Computed values

When Nb3Cr2N5 in C2/m is calculated with LDA, the net moment is 0.47 μB/atom.

We ran PET-OMAD-S+D3(BJ) (machine-learned potential) on Hg7S4Se3 in R3m and found that its elastic constant C44 is 10.48 GPa, its Poisson's ratio (Hill average) is 0.404, its longitudinal speed of sound in a polycrystal is 3.056 km/s, its transverse speed of sound in a polycrystal is 1.229 km/s and its elastic Debye temperature is 140.0 K.

When Ag3Sn in Pmmn (on the lattice of Cu3Sn) is calculated with rSCAN, the theoretical band gap is 0.00 eV.

When InAl4 in I4/mmm is calculated with PBE, the density of states within about 0.2 eV of the Fermi level is 0.432 states/eV per atom.

We ran WC on ordered W0.25Mo0.75S2 in P-6m2 and found that its hole mass (harmonic mean over directions) is 0.714 m_e.

When L10 FePd is calculated with PBEsol, the density of states within about 0.2 eV of the Fermi level is 0.636 states/eV per atom, the mean Fermi velocity is 4.701 10⁵ m/s, the spin polarisation near the Fermi level is -57.49 %, the largest spin moment on one atom is 2.881 μB, the Drude plasma energy (mean over directions) is 6.494 eV and the Drude plasma energy (in the basal plane) is 6.575 eV. In the lab, FePd (P4/mmm) shows an ordered moment of 3.01 μB (for Fe, extrapolated from room temperature to 0 K, by neutron diffraction).

We ran PBEsol on CsPbCl3 in R3m (-0.5% biaxial strain in the (0001) plane) and found that its volume is 35.3 Å³/atom. When unstrained CsPbCl3 (Pm-3m) is measured, the volume is 35.22 Å³/atom (diffraction).

When Hf5PbBa4O15 in P4/mmm is calculated with MACE-MPA-0 (machine-learned potential), the volume is 14.8 Å³/atom.

When ordered SnS1.5Se0.5 in P3m1 (+0.75% shear strain between [11-20] and [1-100]) is calculated with PBE+D3(BJ), the mean distance to the nearest neighbour is 2.607 Å, the shortest distance from Se to its first shell of neighbours is 2.688 Å and the longest distance from Se to its first shell of neighbours is 2.695 Å.

We ran PET-MAD-S 1.6+D3(BJ) (machine-learned potential) on W2Se3Te in Imm2 and found that its lowest optical phonon at the zone centre (negative if imaginary) is 16.66 cm⁻¹.

When MgNa2Se2 in Ibam (+2.4% uniaxial strain along [001]) is calculated with PET-OMat-S (machine-learned potential), the volume is 26.5 Å³/atom.

We ran revPBE on SnBaS3 in P6_3/mmc and found that its lowest optical phonon at the zone centre (negative if imaginary) is -62.74 cm⁻¹.

When MoW2Si6 in C222 (+2% biaxial strain in the (001) plane, other dimensions held) is calculated with PBEsol (remark: without LO-TO splitting), the top optical phonon is 407 cm-1.

We ran PBE on In2Al2NAs2Sb in Pmm2 and found that its volume is 23.6 Å³/atom.

When ZnSe in P63mc is calculated with PBE, the lowest optical phonon at the zone centre (negative if imaginary) is 20.66 cm⁻¹.

When In4P2AsSb in Pm is calculated with PET-OMat-S+D3(BJ) (machine-learned potential), the volume is 28.6 Å³/atom.

We ran GFN1-xTB (tight binding) on Si7C in P-43m and found that its density of states within about 0.2 eV of the Fermi level is 0.142 states/eV per atom, its shear modulus (Hill average) is 52.67 GPa, its Young's modulus (Hill average) is 135.5 GPa, its elastic constant C11 is 155.6 GPa, its elastic constant C12 is 80.94 GPa and its elastic constant C44 is 66.31 GPa.

When WC-type WN (+3% biaxial strain in the (0001) plane) is calculated with r2SCAN, the mean Fermi velocity is 6.875 10⁵ m/s.

When an isolated sheet of HfSeTe is calculated with HSE06, the theoretical band gap is 0.55 eV.

We ran HSE06@PBE on BaZnAsF in P4/nmm and found that its theoretical band gap is 0.95 eV.

When AgLiCl2 in R-3m is calculated with PBEsol, the lowest optical phonon at the zone centre (negative if imaginary) is 85.24 cm⁻¹.

We ran PET-OMat-S (machine-learned potential) on Al2NbTi in P4/mmm and found that its lowest optical phonon at the zone centre (negative if imaginary) is 141.2 cm⁻¹.

We ran r2SCAN0 on ZrBaO3 in P4mm (at 8 GPa) and found that its theoretical smallest direct gap is 6.197 eV. In the lab, ZrBaO3 (cubic perovskite, Pm-3m) at ambient pressure shows a smallest direct gap of 4.86 eV (UV-visible transmittance).

We ran PBEsol on Si2GeSn in P3m1 and found that its density of states within about 0.2 eV of the Fermi level is 0.039 states/eV per atom.

We ran PBEsol on MnCdSe2 in P3m1 (on the lattice of CdZnSe2) and found that its net moment is 1.25 μB/atom.

We ran PBEsol on ordered AlAs0.25Sb0.75 in Cm (+1.5% biaxial strain in the (010) plane, other dimensions held) and found that its mean distance to the nearest neighbour is 2.596 Å, its shortest distance from Al to its first shell of neighbours is 2.506 Å and its longest distance from Al to its first shell of neighbours is 2.733 Å.

When ordered ScAl0.5Ga0.5O3 in Cm is calculated with SevenNet-0 (machine-learned potential), the energy of formation is -3.02 eV/atom.

We ran HSE06 on α-PtO2 in P-3m1 and found that its theoretical smallest direct gap is 3.539 eV.

We ran r2SCAN on CdMgSSe in P3m1 (at 4 GPa) and found that its theoretical band gap is 2.11 eV.

We ran PBEsol on Ag in Fm-3m and found that its volume is 16.6 Å³/atom. In the lab, Ag (Fm-3m) shows a volume of 17.05 Å³/atom (293 K, diffraction).

When α-LiAlO2 in R-3m (+2.4% biaxial strain in the (0001) plane) is calculated with PBEsol+D3, the volume is 8.3 Å³/atom. In the lab, unstrained LiAlO2 (P41212) shows a volume of 10.52 Å³/atom (diffraction).

We ran PET-OMat-S (machine-learned potential) on MgAg3 in P63/mmc (remark: without LO-TO splitting) and found that its top optical phonon is 203 cm-1.